First-principles data

| Formula | Symmetry | Case | Method | Remark | Result | experiment |
|---|---|---|---|---|---|---|
| orthorhombic ZnPb₂Sn₂Te₅ | No. 44 | - | SevenNet-l3i5 (machine-learned potential) | - | formation enthalpy -0.29 eV atom⁻¹ | - |
| tetragonal Cs₂KZrOH₅ | No. 107 | -0.5% [100] uniaxial strain | DFT-r2SCAN | - | calculated band gap E_g 2.25 eV | - |
| tetragonal Ra₂MgF₆ | No. 139 | - | PET-MAD-S 1.6 (machine-learned potential) | - | formation enthalpy -4.06 eV atom⁻¹ | - |
| InAl2AsP2 | P3m1 | - | DFT (LDA) | - | calculated band gap E_g 1.28 eV | - |
| tetragonal NaInGa₂S₄ | No. 87 | - | DFT (LDA) | - | m_e* 0.37 m_e | - |
| cubic Al₃Si | No. 221 | - | PET-OMAD-S (machine-learned potential) | - | formation enthalpy 0.07 eV atom⁻¹ | - |
| monoclinic AlIn₃GeO₈ | No. 8 | in the AlGa₃GeO₈ lattice | DFT-PBEsol | without LO-TO splitting | top zone-centre optical mode 870 1/cm | - |
| MgMoN2 | P63/mmc | at 6 GPa | DFT-r2SCAN | - | a-axis length 2.891 Å; unit-cell parameter c 10.44 Å; density ρ 6.518 g/cm^3; mean nearest-neighbour distance 2.114 Å; minimum first-shell distance around Mo 2.109 Å; maximum first-shell Mo–neighbour separation r_max 2.109 Å | MgMoN2 (P63/mmc) at ambient pressure: a = 2.911, c = 10.55 Å (298 K, diffraction) |